Computed values

[DFT-HSE06] In2Ga3AlAs6 [C222], +3% biaxial strain in the (001) plane, other dimensions held: theoretical smallest direct gap = 0.641 eV, mean in-plane stress, positive in tension = 3.978 GPa
[DFT-PBEsol] NiPt5Zn4 [No. 123]: density = 15.63 g/cm³, mean distance to the nearest neighbour = 2.634 Å, lattice constant a = 2.812 Å, lattice constant c = 17.41 Å, mean distance from the Ni site to its 12 nearest neighbours = 2.667 Å
[vdW-DF2] AgLiO4Sr2 [No. 123]: elastic constant C13 = 26.90 GPa, elastic constant C33 = 151.3 GPa, elastic constant C44 = 31.18 GPa, Poisson's ratio (Hill average) = 0.297, longitudinal speed of sound in a polycrystal = 5.223 km/s, transverse speed of sound in a polycrystal = 2.809 km/s
[DFT-r2SCAN] W4CuAgGa2 [Pm], +3% biaxial strain in the (001) plane, other dimensions held (remark: doubtful): energy relative to the unstrained cell = 34.48 meV/atom
[rVV10] Nb2S10Sn3 [No. 12]: mean electron effective mass = 0.62 m_e
[DFT-r2SCAN] iodine [No. 139]: density of states within about 0.2 eV of the Fermi level = 0.479 states/eV per atom, mean Fermi velocity = 12.86 10⁵ m/s
[WC] Ge6MoV2 [No. 21] (remark: doubtful: it includes the strain energy of another functional's geometry): formation energy = -0.24 eV/atom
[DFT-r2SCAN] Br2Cl2MgRb2 [No. 139]: elastic Debye temperature = 186.5 K
[DD-r²SCANH] C18H12N4 [No. 2], at 1.5 GPa: theoretical smallest direct gap = 2.694 eV
[MACE-MPA-0 (machine-learned potential)] Co2CuPtRu2Si6 [No. 6] (remark: doubtful: it relaxed to a cell whose proportions differ from the given one's by over 8%): volume = 14.3 Å³/atom
[DSH] MgZnBiSbN4 [Pc], +2% biaxial strain in the (001) plane: theoretical band gap = 1.84 eV
[DFT-HSE06] IrMo6Rh [No. 200]: volume = 15.0 Å³/atom
[DFT-PBEsol] Ca2Co2N3 [No. 12], at 20 GPa: volume = 10.8 Å³/atom
[r²SCAN+SOC] ordered In2Se0.5S0.5 [No. 38]: density of states within about 0.2 eV of the Fermi level = 0.212 states/eV per atom
[SevenNet-0 (machine-learned potential)] L12 Cu3Ag [Pm-3m]: bulk modulus = 118 GPa
[DFT-r2SCAN] Mn2O6SnZn [No. 146], no spin: lattice constant a = 5.076 Å, lattice constant c = 13.29 Å, density = 6.550 g/cm³, mean distance to the nearest neighbour = 1.940 Å
[DFT-r2SCAN] chalcopyrite CdGeAs2 [I-42d], -1.2% biaxial strain in the (100) plane: volume = 25.0 Å³/atom
[DFT-r2SCAN] Ge2HfNb3Si2 [No. 6], +3.6% shear strain between [001] and [010]: mean distance to the nearest neighbour = 2.532 Å, shortest distance from Hf to its first shell of neighbours = 2.632 Å, longest distance from Hf to its first shell of neighbours = 2.787 Å
[DFT-HSE06] Sn2GeSi5 [Imm2]: energy relative to the Amm2 order = 11.80 meV/atom
[PET-MAD-S 1.6 (machine-learned potential)] ScInAl2N4 [Cmmm], at 6 GPa: volume = 10.0 Å³/atom
[r²SCAN+D3(BJ)] HfSe6Sn2 [No. 148], +1% biaxial strain in the (0001) plane: volume = 26.6 Å³/atom
[GLLB-SC] CH4N2Se [No. 129], at 0.5 GPa: theoretical band gap = 6.07 eV
[MACE-MPA-0 (machine-learned potential)] A15 GeMo3: longitudinal speed of sound in a polycrystal = 6.357 km/s, transverse speed of sound in a polycrystal = 3.111 km/s, elastic Debye temperature = 418.8 K; vs experiment: Debye temperature 510 K (polycrystal, calorimetric, low-temperature specific heat)
[DFT-r2SCAN] Fe3Ge4Mn [No. 146], on the lattice of MnFe3Si4: density of states within about 0.2 eV of the Fermi level = 0.555 states/eV per atom, spin polarisation near the Fermi level = -77.17 %, largest spin moment on one atom = 2.088 μB